We ran HSE06 on intermetallic WNi$_3$In$_2$ [P4/mmm] (remark: without LO-TO splitting) and found that its top optical phonon is 216 cm⁻¹. We ran SevenNet-0 (machine-learned potential) on BeAg2TiSe4 [I-4] (at 3 GPa) (remark: without LO-TO splitting) and found that its top optical phonon is 476 cm⁻¹. We ran GAM on the hafnium cobalt nickel silicide HfCoNiSi$_2$ [I$\bar{4}$m2] (remark: without LO-TO splitting) and found that its top optical phonon is 582 cm⁻¹. When FrNaHgS2 [I-4m2] is calculated with PET-MAD-S 1.6+D3(BJ) (machine-learned potential) (remark: without LO-TO splitting), the top optical phonon is 274 cm⁻¹. When the francium platinum hydride FrPtH [Cmcm] is calculated with r²SCAN (remark: without LO-TO splitting), the top optical phonon is 1634 cm⁻¹. We ran r2SCAN+D3(BJ) on CaGeO3 perovskite [Pnma] (-1.5% biaxial strain in the (100) plane) (remark: without LO-TO splitting) and found that its top optical phonon is 829 cm⁻¹. We ran r²SCAN on intermetallic Ti$_2$ZnPb [P4/mmm] (remark: without LO-TO splitting) and found that its top optical phonon is 276 cm⁻¹. When the tin platinum germanide SnPt$_3$Ge$_2$ [P6/mmm] is calculated with HSE06 (remark: without LO-TO splitting), the top optical phonon is 246 cm⁻¹. When the magnesium cadmium palladium silicide MgCdPd$_3$Si [R3m] (+1.6% uniaxial strain along [1-100]) is calculated with MACE-MPA-0 (machine-learned potential) (remark: without LO-TO splitting), the top optical phonon is 327 cm⁻¹. When K2AlTlI6 [R3] (on the lattice of K2ScTlI6) is calculated with GGA-PBEsol (remark: without LO-TO splitting), the top optical phonon is 217 cm⁻¹. We ran GGA-PBEsol on intermetallic ScHgZnAl [F$\bar{4}$3m] (remark: without LO-TO splitting) and found that its top optical phonon is 197 cm⁻¹. When the magnesium cadmium zinc selenide MgCdZnSe$_3$ [P6$_3$mc] is calculated with PET-OMAD-S (machine-learned potential) (remark: without LO-TO splitting), the top optical phonon is 314 cm⁻¹. When In$_2$BAlSb$_4$ [Pm] is calculated with GGA-PBEsol (remark: without LO-TO splitting), the top optical phonon is 473 cm⁻¹. We ran r²SCAN on SrCaAl4O8 [F-43m] (remark: without LO-TO splitting) and found that its top optical phonon is 810 cm⁻¹. We ran optPBE-vdW on intermetallic Ti$_2$GaSn [I$\bar{4}$m2] (remark: without LO-TO splitting) and found that its top optical phonon is 280 cm⁻¹. We ran GGA-PBEsol on CsKScBiTe$_4$ [P2/m] (remark: without LO-TO splitting) and found that its top optical phonon is 203 cm⁻¹. When skippenite (Bi$_2$Se$_2$Te) (+3.6% shear strain between [1-100] and [11-20]) is calculated with r2SCAN+D3(BJ) (remark: without LO-TO splitting), the top optical phonon is 172 cm⁻¹. Experiment gives unstrained Bi2Se2Te (rhombohedral tetradymite-type, R-3m) a highest zone-centre phonon of 159 cm⁻¹ (300 K, polarised micro-Raman). When intermetallic Sc$_4$Au$_3$In [R$\bar{3}$m] is calculated with r²SCAN (remark: without LO-TO splitting), the top optical phonon is 220 cm⁻¹. We ran LDA on intermetallic PdZn$_2$ [P$\bar{3}$m1] (remark: without LO-TO splitting) and found that its top optical phonon is 223 cm⁻¹. When intermetallic Ru$_5$Ni [P$\bar{6}$m2] (at 5 GPa) is calculated with GGA-PBEsol (remark: without LO-TO splitting), the top optical phonon is 286 cm⁻¹. When the titanium tantalum gallium carbide TiTaGaC [P$\bar{3}$m1] is calculated with r²SCAN (remark: without LO-TO splitting), the top optical phonon is 682 cm⁻¹. When intermetallic Ti$_2$CoAl$_3$ [R$\bar{3}$m] (at 8 GPa) is calculated with GGA-PBEsol (remark: without LO-TO splitting), the top optical phonon is 588 cm⁻¹. When the zirconium molybdenum nitride ZrMoN$_2$ [P$\bar{6}$m2] is calculated with GGA-PBEsol (remark: without LO-TO splitting), the top optical phonon is 542 cm⁻¹. We ran HSE06 on CaMg2Ga4 [I4/mmm] (remark: without LO-TO splitting) and found that its top optical phonon is 351 cm⁻¹. We ran r²SCAN on the indium gallium thallium antimonide InGa$_5$TlSb$_7$ [R3m] (remark: without LO-TO splitting) and found that its top optical phonon is 216 cm⁻¹. We ran GGA-PBEsol on CoZn2 [P-3m1] (remark: without LO-TO splitting) and found that its top optical phonon is 257 cm⁻¹. We ran r²SCAN on the barium lanthanum niobium oxide Ba$_2$LaNbO$_6$ [R$\bar{3}$] (+1.6% biaxial strain in the (0001) plane) (remark: without LO-TO splitting) and found that its top optical phonon is 745 cm⁻¹. When Ge$_3$S$_2$Se$_4$ [P3m1] is calculated with r2SCAN+D3(BJ) (remark: without LO-TO splitting), the top optical phonon is 368 cm⁻¹. We ran MACE-MPA-0 (machine-learned potential) on Ru5Rh3 [Amm2] (remark: without LO-TO splitting) and found that its top optical phonon is 230 cm⁻¹. When YVOSe$_2$ [C2/m] (at 2.5 GPa) is calculated with GGA-PBEsol (remark: without LO-TO splitting), the top optical phonon is 481 cm⁻¹. We ran MACE-MPA-0 (machine-learned potential) on the lanthanum palladium copper germanide La$_2$PdCuGe$_2$ [P$\bar{6}$m2] (at 6 GPa) (remark: without LO-TO splitting) and found that its top optical phonon is 210 cm⁻¹. When RbGaC$_2$O$_6$ [R$\bar{3}$] (on the lattice of RbAlC2O6) is calculated with r²SCAN (remark: without LO-TO splitting), the top optical phonon is 1438 cm⁻¹.